Calculated properties

When CaCO3 (R-3c) is measured, the bulk modulus is 70.2 GPa (calcite, isotropic average, wave velocity). calcite (calcium carbonate) was studied in r²SCAN, where its incompressibility equals 83 GPa. In experiments on MnF2 (P42/mnm), the bulk modulus is 88.3 GPa (rutile, single crystal, 293 K, from measured elastic constants, ultrasonic light diffraction). Within r²SCAN+U, rutile MnF2 in P42/mnm is found to have an incompressibility of 94 GPa. CdI2-type hafnium(IV) telluride was studied in SCAN, where its ΔHf equals -0.85 eV/atom. Measurements on Zr3N4 (I-43d) find a volume of 10.94 Å³/atom (diffraction). c-Zr3N4 in I-43d was studied in B3LYP, where its volume equals 11.5 Å³/atom. As measured, TiO2 (I41/amd) has a volume of 11.36 Å³/atom (diffraction). Within BEEF-vdW, anatase (titanium(IV) oxide) is found to have a volume of 11.8 Å³/atom. In the lab, LaPO4 (P21/c) shows a formation enthalpy of -1994 kJ/mol (powder, 298 K, oxide melt solution calorimetry). Within RPA, monazite lanthanum(III) phosphate (on the r2SCAN structure) is found to have a ΔHf of -3.26 eV/atom. niobium iron antimonide half-Heusler was studied in rev-vdW-DF2, where its volume equals 17.4 Å³/atom. Na2Be4B4O11 in P1, triclinic was studied in rev-vdW-DF2, where its volume equals 9.7 Å³/atom. NiSO4·H2O in C2/c was studied in B3LYP, where its G (polycrystalline average) equals 34.5 GPa, its aggregate Young's modulus equals 87.2 GPa, its isotropic transverse contraction ratio equals 0.263, its single-crystal elastic constant C11 equals 148 GPa, its single-crystal elastic constant C12 equals 64.6 GPa and its single-crystal elastic constant C13 equals 34.1 GPa. When Ag3CuS2 (I41/amd) is measured, the volume is 18.41 Å³/atom (diffraction). Ag3CuS2 in I41/amd was studied in LDA, where its volume equals 16.4 Å³/atom. In experiments on InSb2S4Cl (C2/m), the band gap is 1.8 eV (UV-vis diffuse reflectance). InSb2S4Cl in C2/m, monoclinic was studied in HSE06, where its calculated lowest direct bandgap equals 2.31 eV. In the lab, BaMoO4 (I41/a) shows a bulk modulus of 56 GPa (scheelite, high-pressure synchrotron powder X-ray diffraction). Within BLYP, under hydrostatic pressure, scheelite-type barium molybdate(VI) is found to have an incompressibility of 51 GPa. As measured, LiBH4 (Pnma) has a formation enthalpy of -190.8 kJ/mol (298 K). Within LAK, orthorhombic lithium tetrahydridoborate is found to have a ΔHf of -0.41 eV/atom. xenotime YPO4 in I41/amd was studied in HSE06+D3, where its ΔHf equals -3.27 eV/atom. Sn3NaK3Se8 in P4/nbm, tetragonal was studied in HSEsol, where its lattice constant a equals 8.132 angstrom and its lattice parameter c equals 13.665 angstrom. In the lab, AgGaS2 (I-42d) shows a volume of 21.30 Å³/atom (diffraction). chalcopyrite AgGaS2 in I-42d was studied in AM05, where its volume equals 21.1 Å³/atom. As measured, ZnS (P63mc) has a C33 of 140.8 GPa, a C44 of 29 GPa (single crystal, ultrasonic) and a C66 of 32.4 GPa. wurtzite zinc(II) sulfide was studied in r²SCAN+D3, where its single-crystal elastic constant C33 equals 156 GPa, its single-crystal elastic constant C44 equals 29.5 GPa and its single-crystal elastic constant C66 equals 34.4 GPa. Sn2RbBr5 in I4/mcm, tetragonal was studied in PBE0, where its volume equals 34.8 Å³/atom. Experiment gives Rh2GdSi2 (I4/mmm) a = 4.042, c = 9.986 Å (ThCr2Si2-type tetragonal, powder X-ray diffraction). Rh2GdSi2 in I4/mmm, tetragonal was studied in r²SCANh, where its lattice constant a equals 4.041 angstrom and its lattice parameter c equals 9.990 angstrom. As measured, Sn3N4 (Fd-3m) has a band gap of 1.55 eV (γ, spinel). Within QSGW with the vertex, spinel tritin tetranitride in Fd-3m, cubic (on the r2SCAN structure) is found to have a calculated lowest direct bandgap of 1.92 eV. Within optB86b-vdW, Bi2Cs3I6Cl3 in P-3m1, trigonal is found to have a ΔHf of -1.22 eV/atom. Experiment gives PbHfO3 (Pbam) a = 5.858, b = 11.722, c = 8.225 Å (diffraction, on the paper's own axes). Within HSE06, antiferroelectric orthorhombic lead hafnium oxide is found to have a lattice constant a of 5.885 angstrom, a lattice constant b of 11.737 angstrom and a lattice parameter c of 8.194 angstrom. BaCrO4 in Pnma was studied in r²SCAN+rVV10, where its cohesive energy per atom equals 5.52 eV/atom. Measurements on TiSe2 (P-3m1) find a = 3.536, c = 6.021 Å (powder X-ray diffraction). Within vdW-DF2, 1T-titanium(IV) selenide is found to have a lattice constant a of 3.682 angstrom and a lattice parameter c of 6.366 angstrom. Experiment gives FeBaF4 (Cmc21) an ordered moment of 4.1 μB (for Fe, 4.2 K). Within r²SCAN+rVV10, FeBaF4 in Cmc2_1, orthorhombic is found to have a Fe spin moment of 3.36 μ_B. Within LDA, uranium diarsenide in P4/nmm, tetragonal (remark: in its own antiferromagnetic order) is found to have a net magnetization of 0.00 μ_B/atom. Li2EuGeS4 in I-42m was studied in revPBE, where its volume equals 21.6 Å³/atom. Measurements on Sn4Ni3 (C2/m) find a formation enthalpy of -168 kJ/mol (298 K). Within vdW-DF2, Sn4Ni3 in C2/m, monoclinic is found to have a ΔHf of -0.03 eV/atom. Experiment gives BaO (Fm-3m) a zone-centre TO phonon of 146 cm⁻¹. rock-salt BaO in Fm-3m was studied in vdW-DF-cx, where its zone-center transverse-optic mode frequency ωTO equals 101 cm^-1. erbium trichloride in C2/m, monoclinic was studied in rVV10, where its volume equals 29.2 Å³/atom. Measurements on PtTi (Pm-3m) find a volume of 16.26 Å³/atom (diffraction). B19 PtTi in Pmma, orthorhombic was studied in r²SCAN+D3, where its volume equals 15.2 Å³/atom. Within B3LYP, GdFe3(BO3)4 in R32 (on the r2SCAN+U structure) is found to have a calculated energy band gap of 3.70 eV.